Calculated properties

Within LDA, SrAl2ZrO6 (R32) (remark: doubtful) is found to have a hole effective mass mh* harmonically averaged over directions of 1.144 m0. Within r2SCAN, Sb9Se4S2 (P-1) is found to have a cell volume per atom of 29.0 A^3/atom. Sr3GeO5 (P-43m) was studied in HSE06 (remark: doubtful), where its hole effective mass mh* harmonically averaged over directions equals 1.460 m0. Within PBEsol+U+D3(BJ), a sheet of NpTeO5 is found to have a calculated electronic band gap of 2.44 eV. Within HSE06, CsUO3Br (P21/m) (+1% uniaxial strain along [010]) is found to have a calculated electronic band gap of 3.58 eV. Within v2-sregTM, Cs2NaMnH6 (P-3m1) (biaxial ε∥ = -3%, (0001) plane) is found to have a net spin moment of 0.20 Bohr magnetons per atom. SrAu2SnSe4 (I222) was studied in PBEsol, where its formation energy equals -0.62 eV/atom. Within HSE06, sodium oxide (Na2O) (Fd-3m) is found to have a calculated electronic band gap of 2.29 eV. Within PBEsol, Ba6Sr5CaMg4 (C2/m) (+2% biaxial strain parallel to (010), zero out-of-plane strain) (remark: doubtful) is found to have a strain-induced change in total energy of 3.239 meV atom⁻¹. HgIn4Sb4Se (R3m) (lattice fixed to that of HgIn4Sb4S) was studied in r2SCAN, where its ⟨dNN⟩ equals 2.753 Å and its mean bond length between the Se site and its 4 nearest neighbours equals 2.753 Å. Within PBEsol, Ti3Ru (Fm-3m) (under 2.5 GPa) is found to have a calculated electronic band gap of 0.00 eV. YCu2BiO2Se2 (Cmm2) (under 15 GPa) was studied in MACE-MPA-0 (machine-learned potential), where its cell volume per atom equals 15.1 A^3/atom. Within r2SCAN, HfV (Pm-3m) (spins parallel) is found to have a calculated electronic band gap of 0.00 eV. tin selenide (SnSe) (P63/mmc) (lattice fixed to that of SnS) was studied in HSE12s, where its calculated electronic band gap equals 0.00 eV. In the lab, unstrained SnSe (Pnma) shows a band gap of 0.9 eV (indirect). Within r2SCANh, Pb2Zn2SeTe3 (P3m1) is found to have a calculated electronic band gap of 1.17 eV. C7H9NO6S (P-1) (under 1.5 GPa) was studied in HSE06+D3(BJ), where its calculated electronic band gap equals 4.05 eV. Ti3Ir2PdZnIn2 (Amm2) was studied in MACE-MPA-0 (machine-learned potential), where its cell volume per atom equals 16.6 A^3/atom. Pt4Cu3Al (I4/mmm) was studied in HSE12s, where its calculated electronic band gap equals 0.00 eV. Cu5CoPd3Pt (Pmm2) was studied in r2SCAN, where its cell volume per atom equals 13.0 A^3/atom. Within r2SCAN, CoAg6Al (P4/mmm) (remark: not the ground state) is found to have a highest spin moment of any atom of 2.014 μ_B. Ca2AuO2I (R-3m) was studied in r2SCAN, where its cell length a equals 3.884 Å, its lattice parameter c equals 29.74 Å, its mass density equals 5.591 g/cm3, its ⟨dNN⟩ equals 2.326 Å, its minimum distance from O to its nearest neighbors equals 2.016 Å and its longest O–neighbour distance in the first coordination sphere equals 2.016 Å. orthorhombic copper germanium selenide (uniaxial strain ε = +1.5% along [010]) was studied in r2SCAN, where its cell volume per atom equals 21.7 A^3/atom. As measured, unstrained Cu2GeSe3 (Cc) has a volume of 21.48 Å³/atom (293 K, diffraction). NbCuTe2 (P21/m) was studied in r2SCAN, where its formation energy equals -0.41 eV/atom. KGaS2 (C2) was studied in r2SCAN0, where its calculated electronic band gap equals 5.12 eV.